Computed values

Compound; Symmetry; System; Theory; Result; experiment
tetragonal V7Co; I4/mmm; (1 0 0) slab, 8.2 Å slab; HSE; work function 4.81 eV; -
tetragonal VPd14Al; P4/mmm; neutral antisite vanadium on the Pd sublattice (site 4 of 5), 32 atoms/cell; GGA-PBEsol; "density of states within about 0.4 eV of the Fermi level 1.033 states/eV per atom; spin polarisation near the Fermi level 1.44 %; net spin moment of the cell 0.453 μB; largest spin moment on one atom 0.576 μB"; -
CoCl3; -; atomically thin sheet; HISS; electron affinity 4.77 eV; -
wurtzite InAs; P63mc; -; r²SCAN; volume 28.5 Å³/atom; InAs (F-43m): volume 27.79 Å³/atom (diffraction)